First-principles data

| crystal | symmetry | case | functional | remark | V/N [Å3/atom] | lab value |
|---|---|---|---|---|---|---|
| B1 TiC | - | - | PBEsol | - | 9.9 | volume 10.13 Å³/atom (diffraction) |
| triclinic BiLi2AsF12 | #2 | +1.6% biaxial strain in the (001) plane | SevenNet-l3i5 (machine-learned potential) | - | 14.2 | - |
| cubic NiTlCs2F6 | #225 | - | PBEsol | - | 17.5 | - |
| trigonal ordered CdS0.25Se0.5Te0.25 | #156 | - | PET-OMAD-S (machine-learned potential) | - | 28.7 | - |
| Au2ZnSnS4 | I-42m | - | PBEsol | - | 22.1 | - |
| tetragonal TiEuO3 | - | - | PBE+U | - | 12.2 | TiEuO3 (Pm-3m): volume 11.91 Å³/atom (diffraction) |
| orthorhombic Ni2CoHf2Si4 | #44 | at 5 GPa | PBE | - | 15.0 | - |
| cubic KCsSiF6 | #216 | -0.75% uniaxial strain along [110] | PBEsol | - | 17.3 | - |
| orthorhombic PdPtSi2 | #26 | +1.2% biaxial strain in the (010) plane | PBEsol | - | 14.9 | - |
| AlIn2GaN4 | Cm | - | PBE | - | 13.5 | - |
| tetragonal Ti2CS2 | #139 | -0.5% biaxial strain in the (001) plane | PBE+D3(BJ) | - | 16.5 | - |
| trigonal HfSSe | #156 | - | PET-OMat-S+D3(BJ) (machine-learned potential) | - | 22.9 | - |
| trigonal MoAl2O6 | #162 | - | PBEsol | - | 9.3 | - |
| rhombohedral ordered Cd0.6Hg0.4S0.6Se0.4 | #160 | - | r2SCAN | - | 27.0 | - |
| hexagonal ReMoW2S8 | #187 | +2% biaxial strain in the (0001) plane | PBE+D3(BJ) | - | 17.8 | - |
| hexagonal ordered Ta0.5Nb0.5N | #187 | -1.5% biaxial strain in the (0001) plane | PBEsol | - | 10.2 | - |
| trigonal Sn2PdAu | #164 | - | PBE | - | 22.0 | - |
| tetragonal ordered Ba0.5Ca0.5RuO3 | #123 | - | PBE | - | 12.6 | - |
| trigonal Mg3Sb2 | - | - | LAK | - | 26.9 | volume 26.18 Å³/atom (diffraction) |
| rhombohedral Al3YN4 | #166 | - | PBE | - | 10.0 | - |
| ZrVN2 | P4/mmm | - | PBE | - | 10.8 | - |
| orthorhombic Co3Fe | #65 | - | MACE-MPA-0 (machine-learned potential) | - | 11.2 | - |
| monoclinic Sn2Ga2Ni3 | #8 | -1% uniaxial strain along [100] | LDA | - | 15.2 | - |
| hcp Ag | P63/mmc | -1% uniaxial strain along [0001] | PBE | - | 17.8 | unstrained Ag (P63/mmc): volume 17.81 Å³/atom (diffraction) |
| fcc Fe | - | - | r2SCAN | not the ground state; doubtful | 12.1 | volume 11.58 Å³/atom (diffraction) |
| trigonal Sn3S5Se | #156 | at 1 GPa | LDA | - | 21.4 | - |
| SrPbNd4O8 | Amm2 | +3% biaxial strain in the (010) plane | PET-OMat-S (machine-learned potential) | - | 18.0 | - |
| rhombohedral CoIr | #166 | - | PBE | - | 12.9 | - |
| trigonal ordered Ga0.5Al0.5P | #156 | -0.75% uniaxial strain along [11-20] | PBE | - | 20.8 | - |
| rhombohedral SnBi2CaO6 | #148 | - | PBE | - | 15.6 | - |
| orthorhombic ordered Si0.375Ge0.625 | #25 | - | PBEsol | - | 21.8 | - |
| monoclinic ordered Hf0.6Zr0.4S2 | #12 | +1% uniaxial strain along [010] | PBE+D3(BJ) | - | 21.8 | - |